DFT results

Measurements on unstrained PbO2 (P42/mnm) find a highest zone-centre phonon of 653 cm⁻¹ (Raman). With PET-MAD-S 1.6 (machine-learned potential), we obtain for α-PbO2 (Pbcn) (+1.2% shear strain between [001] and [100]) (remark: without LO-TO splitting) a highest zone-center phonon frequency of 621 cm-1.